Calculated properties

Li2RaPbSe4 (space group No. 121); PET-MAD-S 1.6 (machine-learned potential) (remark: without LO-TO splitting); highest phonon wavenumber at q = 0 (without LO–TO splitting) 267 cm⁻¹
CaMgAsBr (space group No. 129); GGA-PBEsol (remark: without LO-TO splitting); highest phonon wavenumber at q = 0 (without LO–TO splitting) 280 cm⁻¹
Lu2S2Te (space group No. 71); PET-OMAD-S (machine-learned potential) (remark: without LO-TO splitting); highest phonon wavenumber at q = 0 (without LO–TO splitting) 291 cm⁻¹
InGa2P3 (space group No. 119), -1.2% (001) biaxial strain; GGA-PBEsol (remark: without LO-TO splitting); highest phonon wavenumber at q = 0 (without LO–TO splitting) 364 cm⁻¹
Ti4Cr4C3N (space group No. 107); MACE-MPA-0 (machine-learned potential) (remark: without LO-TO splitting); highest phonon wavenumber at q = 0 (without LO–TO splitting) 607 cm⁻¹
Cd2SiSeS3 (space group No. 1), with the lattice vectors of Hg2SiSeS3; r²SCAN (remark: without LO-TO splitting); highest phonon wavenumber at q = 0 (without LO–TO splitting) 509 cm⁻¹
Lu2IClBr4 (space group No. 1); HSE06+D3(BJ) (remark: without LO-TO splitting); highest phonon wavenumber at q = 0 (without LO–TO splitting) 243 cm⁻¹
CaCdAg4S4 (space group No. 12); LDA (remark: without LO-TO splitting); highest phonon wavenumber at q = 0 (without LO–TO splitting) 281 cm⁻¹
PbSi3CGe3 (space group Pmm2), +2.4% biaxial strain in the (100) plane; PET-MAD-S 1.6 (machine-learned potential) (remark: without LO-TO splitting); highest phonon wavenumber at q = 0 (without LO–TO splitting) 708 cm⁻¹
α-quartz SiO2; GGA-PBEsol (remark: without LO-TO splitting); highest phonon wavenumber at q = 0 (without LO–TO splitting) 1134 cm⁻¹; vs measured: highest zone-centre phonon 1157 cm⁻¹ (1.5 K, infrared reflectivity fit)
CdY3N (space group No. 47); PET-OMat-S (machine-learned potential) (remark: without LO-TO splitting); highest phonon wavenumber at q = 0 (without LO–TO splitting) 378 cm⁻¹
BeHg2MgTe4 (space group No. 82); HSE06 (remark: without LO-TO splitting); highest phonon wavenumber at q = 0 (without LO–TO splitting) 430 cm⁻¹
CaC2N2Se2 (space group No. 15); HSE06 (remark: doubtful: the cell may not be fully relaxed; without LO-TO splitting); highest phonon wavenumber at q = 0 (without LO–TO splitting) 2122 cm⁻¹
CuPdAs (space group No. 216); r²SCAN (remark: without LO-TO splitting); highest phonon wavenumber at q = 0 (without LO–TO splitting) 200 cm⁻¹
Hf2SnN MAX phase (space group P63/mmc); MACE-MPA-0 (machine-learned potential) (remark: without LO-TO splitting); highest phonon wavenumber at q = 0 (without LO–TO splitting) 345 cm⁻¹
WCuAl2 (space group No. 123); EAM (force field) (remark: doubtful: it relaxed to a cell whose proportions differ from the given one's by over 8%; without LO-TO splitting); highest phonon wavenumber at q = 0 (without LO–TO splitting) 305 cm⁻¹